{"compound": "TiMo6S14Br12", "space_group": "R-3m, #166", "method": "r2SCAN+D4", "shear modulus [GPa]": 9, "elastic modulus (E) [GPa]": 23}
{"compound": "Ta", "space_group": "P2/m", "system": "no spin", "method": "r²SCAN", "ρ [g/cc]": 16.54, "atomisation energy per atom [eV/atom]": 7.90, "total DOS at the Fermi energy [per eV per atom]": 1.136, "experiment": "Ta (Im-3m): density = 16.6 g/cm³ (bulk); Ta (bcc, Im-3m): cohesive energy = 8.1 eV per atom"}
{"compound": "MnNi2Pt3", "space_group": "Pmmm, #47", "system": "(113) facet", "method": "r²SCAN", "surface energy per unit area [J/m^2]": 1.73}
{"compound": "Pr3Tm2Ru2", "space_group": "C2/c, #15", "method": "r²SCAN", "E_form [eV/atom]": -0.27}
{"compound": "AgPd7O12", "space_group": "P2/m, #10", "method": "r²SCAN", "compression modulus [GPa]": 190}
{"compound": "CdZnSi2As4", "space_group": "I-4, #82", "method": "r²SCAN", "ρ [g/cc]": 4.88, "signed distance to the hull of all other phases (positive above) [meV per atom]": 12, "atomisation energy per atom [eV/atom]": 3.15}
{"compound": "Cu2ZnSiTe4", "space_group": "I-4", "method": "r2SCAN+rVV10", "E_form [eV/atom]": -0.21}
{"compound": "Mg11Cd5In2Se18", "space_group": "P1, #1", "system": "non-spin-polarized", "method": "HSEsol", "V/N [Å³ per atom]": 26.9}
{"compound": "cubic antiperovskite Ca3AuN", "system": "(100) facet", "method": "the study of adsorption in HSE06+D4 (starting from r2SCAN's structures)", "HSE06+D4 adsorption energy of hydrogen [eV]": -0.76, "HSE06+D4 adsorption energy of nitrogen [eV]": -0.42, "difference in adsorption energies ΔE_ads(H) − ΔE_ads(N) from D4-corrected HSE06 [eV]": -0.34}
{"compound": "K8Ag8Mg8HfSn7O32", "space_group": "P1, #1", "method": "r2SCAN+rVV10", "compression modulus [GPa]": 113}
{"compound": "Cu3Al10Se17", "space_group": "C2, #5", "system": "(11-2) facet", "method": "r²SCAN", "surface energy per unit area [J/m^2]": 0.49}
{"compound": "Pt2GeSi", "space_group": "P21/m, #11", "method": "r²SCAN", "E_form [eV/atom]": -0.58}
{"compound": "LiCaY3GeS4", "space_group": "Cm, #8", "system": "(40-1) facet", "method": "r²SCAN", "surface energy per unit area [J/m^2]": 0.63}
{"compound": "Si (silicon)", "space_group": "P42/ncm, #138", "method": "r²SCAN", "net magnetic moment μ [μB/atom]": 0.00}
{"compound": "KAg23Ni7InF48", "space_group": "P-1, #2", "method": "r2SCAN+U", "V/N [Å³ per atom]": 13.7}
{"compound": "Ga12BiAs11", "space_group": "P3m1, #156", "method": "r²SCAN", "calculated bandgap [eV]": 0.49}
{"compound": "Sc4Ir7As6", "space_group": "Im-3m, #229", "method": "r²SCAN", "compression modulus [GPa]": 187}
{"compound": "FrMgSb", "space_group": "P63/mmc, #194", "method": "r²SCAN", "net magnetic moment μ [μB/atom]": 0.00}
{"compound": "Ba12SrO6(O2)7", "space_group": "I4mm, #107", "method": "r²SCAN", "V/N [Å³ per atom]": 18.1}
{"compound": "CaMgCuAl", "space_group": "F-43m, #216", "method": "a learned potential, on a structure that the potential relaxed and DFT didn't", "V_MLIP (MLIP-relaxed geometry, not DFT-relaxed) [Å³ per atom]": 19.38, "MLFF formation energy E_form of the MLFF-optimised structure without DFT re-optimisation [eV/atom]": -0.026, "energy relative to competing phases from a machine-learning potential, on a geometry optimized with the potential but not with DFT [meV per atom]": 193}
{"compound": "Mg3Co6IrZnP6", "space_group": "R-3m, #166", "method": "r²SCAN", "E_form [eV/atom]": -0.55}
{"compound": "Bi3SnTa3WO16", "space_group": "P-1, #2", "method": "HSE", "calculated bandgap [eV]": 2.50}
{"compound": "Pa3C2As", "space_group": "P63/mmc, #194", "method": "r²SCAN", "E_form [eV/atom]": -0.73}
{"compound": "L12 TiPt3", "space_group": "Pm-3m, #221", "system": "(111) facet", "method": "r²SCAN", "work function [eV]": 5.25, "experiment": "work function = 5.02 eV (single crystal, (111) face, ultraviolet photoelectron spectroscopy)"}
{"compound": "Cs2TiTe3", "space_group": "Cmcm", "system": "(221) surface", "method": "r2SCAN+rVV10", "surface energy per unit area [J/m^2]": 0.28}
{"compound": "Zr2InCSb", "space_group": "R3m", "method": "r²SCAN", "E_form [eV/atom]": -0.67}
{"compound": "Ta2VO6", "space_group": "I41/amd, #141", "system": "(001) facet", "method": "r²SCAN", "surface energy per unit area [J/m^2]": 1.10}
{"compound": "Cs2Cd3S4", "space_group": "Ibam", "method": "r2SCAN+rVV10", "calculated minimum direct band gap [eV]": 2.39}
{"compound": "Ca6Ag2SbTe9", "space_group": "P-31m, #162", "method": "r²SCAN", "net magnetic moment μ [μB/atom]": 0.00}
{"compound": "Ba4V2O8Te", "space_group": "Cc, #9", "method": "r²SCAN", "shear modulus [GPa]": 19, "elastic modulus (E) [GPa]": 49}
{"compound": "LuTa5C6", "space_group": "C2/m, #12", "method": "r²SCAN", "V/N [Å³ per atom]": 11.5}
{"compound": "Pa3O", "space_group": "Immm, #71", "system": "(001) facet", "method": "r²SCAN", "surface energy per unit area [J/m^2]": 1.72}